Computed values

DFT (r2SCAN) gives La3Au4In7 in #12 a bulk elastic modulus of 78 GPa.
DFT (r2SCAN) gives Mg2Rh3Sb in #164 a mean Mg Bader volume of 5.1 Å^3, a mean Rh Bader volume of 21.2 Å^3 and a mean Sb Bader volume of 17.7 Å^3.
DFT (r2SCAN) gives CaRh2Al in P4/mmm a real dielectric function ε1(633 nm) of -6.0 and an absorptive part ε2 of the complex permittivity for 633 nm light of 17.
DFT (r2SCAN) gives Mn3Fe in #139 a volume of 13.3 Å^3/atom.
DFT (r2SCAN) gives BaMg2Ag in Cmcm a real dielectric function ε1(633 nm) of -2.7 and an absorptive part ε2 of the complex permittivity for 633 nm light of 16.
r²SCAN+rVV10 predicts that La8CoIr3 in #166 has a total spin moment M_spin with spin–orbit coupling (SOC) of 1.17 μB per formula unit.
DFT (r2SCAN) predicts that Sr3IrO6 in #14 has an effective mass of electrons of 1.40 m_e.
r²SCAN+rVV10 predicts that Y5Sn2Bi2 in #64 has a net spin moment of 0.11 μB per atom.
DFT (r2SCAN) gives Mg3Ni4Ge4 in #71 a plasma energy of 4.52 eV, an rms Fermi velocity ⟨v_F²⟩^(1/2) of 5.42 ×10⁵ m/s, a bulk resistivity × electron mean free path of 14.1 ×10⁻¹⁶ Ω m², a smallest principal plasma frequency of 4.02 eV, a Drude plasma energy (maximum over directions) of 5.33 eV and a ρλ product along the best axis of 10.9 ×10⁻¹⁶ Ω m².
DFT (r2SCAN) gives C15 EuPd2 (remark: metallic, and in good metals electrons carry most of the heat) a K/μ of 2.64, a longitudinal wave velocity of 3.87 km/s, a S-wave velocity VS of 1.94 km/s, a Debye-averaged speed of sound of 2.18 km/s, a Debye temperature θD of 241 K and a minimum lattice thermal conductivity κ_min of 0.60 W/m-K.
DFT (r2SCAN) predicts that La2Pd2Ge in #15 has an interband part of Im ε(ω) at a photon energy of 0.5 eV of 39, an interband part of Im ε(ω) at a photon energy of 0.75 eV of 38, an interband part of Im ε(ω) at a photon energy of 1 eV of 41, an interband part of Im ε(ω) at a photon energy of 1.25 eV of 31, an interband part of Im ε(ω) at a photon energy of 1.5 eV of 27 and an interband part of Im ε(ω) at a photon energy of 2 eV of 20.
r²SCAN+rVV10 gives Sr3Ge2As4 in #14 a volume of 27.1 Å^3/atom. In experiments on it, the volume is 27.21 Å³/atom (diffraction).
r²SCAN+U predicts that CoP4O12 in #2 has a volume of 12.2 Å^3/atom.
r²SCAN+rVV10 predicts that CsLi2Ca2Br7 in #139 has an effective mass of electrons of 0.67 m_e.
DFT (r2SCAN) gives RhPt3Si4 in Pm a shortest Pt–Si distance of 2.39 Å and a shortest Rh–Si distance of 2.39 Å.
r²SCAN+U predicts that CeGaO3 in #62 has a bulk elastic modulus of 182 GPa.